First-principles data

Formula & Symmetry & System & Method & Atomic volume [Å³/atom] & observed \\
\hline
AgNaO & I4/mmm & initial symmetry I4/mmm & DFT (PBEsol) & 16.9 & volume = 17.43 Å³/atom (diffraction) \\
ZrHf & Pm$\bar{3}$m & - & SevenNet-l3i5 (machine-learned potential) & 22.6 & - \\